Calculations on CrSiO3 in Pmma with DFT (r2SCAN) (remark: not the ground state) yield a maximum local spin moment of 3.695 Bohr magnetons.
Calculations on FrCrF6 in R-3m (ferromagnetic (0001) planes stacked antiferromagnetically) with DFT (r2SCAN) yield a maximum local spin moment of 1.134 Bohr magnetons and an energy referenced to the state obtained from a ferromagnetic (FM) initial guess of 19.27 meV per Cr atom.
With PBEsol+SOC, we obtain for MnFe4Al3 in P4/mmm (+2% [001] uniaxial strain) a maximum local spin moment of 1.792 Bohr magnetons and a max. abs. orbital moment on a single atom of 0.016 Bohr magnetons.
With LDA+SOC, we obtain for C8H20AsLiO4 in C2/c (at 9 GPa) a maximum local spin moment of 0.605 Bohr magnetons and a max. abs. orbital moment on a single atom of 0.017 Bohr magnetons.
With N12, we obtain for Zn2CrO4 in C2/c a maximum local spin moment of 1.724 Bohr magnetons.
Calculations on TiVCr2N4 in Pmm2 (at a pressure of 4.5 GPa) with hybrid DFT (HSE06) (remark: doubtful) yield a maximum local spin moment of 2.796 Bohr magnetons.
With hybrid DFT (HSE06), we obtain for rutile VO2 a maximum local spin moment of 1.020 Bohr magnetons.
With DFT (r2SCAN), we obtain for SrCuMn2F8 in Cmmm (on the lattice of SrCuFe2F8) (remark: doubtful) a maximum local spin moment of 4.513 Bohr magnetons.
With hybrid DFT (HSE06), we obtain for Eu2SnSeTe2 in Imm2 a maximum local spin moment of 6.722 Bohr magnetons.
Calculations on C14H10Cl4FeO2S7 in P-1 with vdW-DF-cx yield a maximum local spin moment of 3.793 Bohr magnetons.
With PBE+U, we obtain for Ba2MnReO6 in Fm-3m a maximum local spin moment of 4.560 Bohr magnetons.
Calculations on CoIn2TiO6 in R3 with DFT-PBEsol yield a maximum local spin moment of 2.516 Bohr magnetons.
As measured, unstrained NaNiO2 (monoclinic Jahn-Teller distorted layered structure, C2/m) has an ordered moment of 1 μB (powder, for Ni, neutron diffraction). Calculations on O'3-NaNiO2 in C2/m (-1.5% biaxial strain in the (001) plane) with LDA+U yield a maximum local spin moment of 1.006 Bohr magnetons.
Calculations on Mn2Cl2BrI in R3m with SCAN+rVV10 yield a maximum local spin moment of 4.533 Bohr magnetons.
Calculations on CuSiO3 in Pmma (-1.6% biaxial strain in the (001) plane) with mBEEF (remark: not the ground state) yield a maximum local spin moment of 0.714 Bohr magnetons.
Calculations on C6H15Cl3CuN2O in Pna2_1 with r2SCAN+D3(BJ) yield a maximum local spin moment of 0.635 Bohr magnetons.
Calculations on MgVF6 in P4/mmm (P4/mmm order with 33% unlike pairs) with hybrid DFT (HSE06) yield a maximum local spin moment of 1.003 Bohr magnetons.
When H4CuO2F2 (C2/m) is measured, the ordered moment is 0.8 μB (for Cu, neutron diffraction). With r2SCAN+rVV10, we obtain for H4CuO2F2 in C2/m a maximum local spin moment of 0.764 Bohr magnetons and a median optical excitation energy of 13.44 eV.
With hybrid DFT (HSE06), we obtain for Ca3GdNP2 in Immm a maximum local spin moment of 6.864 Bohr magnetons.
With vdW-DF2, we obtain for Sc3Zr3MnSb2 in P-62m (at a pressure of 3 GPa) (remark: doubtful: the result may owe much to the strain of another method's geometry) a maximum local spin moment of 0.001 Bohr magnetons.
With optPBE-vdW, we obtain for SrCrO2 in P4/mmm a maximum local spin moment of 3.051 Bohr magnetons.
Calculations on Ba3NiO4 in R-3c with hybrid DFT (HSE06) yield a maximum local spin moment of 1.476 Bohr magnetons.
With DFT-PBEsol, we obtain for Mo2Ta2S5Te3 in P3m1 a maximum local spin moment of 0.000 Bohr magnetons.
With DFT-PBEsol, we obtain for Mg2VO3 in Immm (-2% [010] uniaxial strain) a maximum local spin moment of 2.281 Bohr magnetons, a strain energy of 4.235 meV/atom and an axial stress under uniaxial loading (tensile positive) of -7.266 GPa.